First-principles data

## NbB12(210) (space group Fm-3m)
r2SCAN results
E_surf: 2.33 J m-2

## SrHfV2O8 (space group C2/c)
r2SCAN+U results
Γ_4ph/Γ_total of heat-carrying phonons at 300 K (r2SCAN+U, BTE): 20.8 %

## BaSrOs2Ir2B4 (space group P-4m2)
r2SCAN results
formation energy: -0.46 eV/atom

## Bi2O3 (space group P-42_1c)
r2SCAN results
volume per atom: 17.4 A^3/atom
observed: volume = 16.88 Å³/atom (diffraction)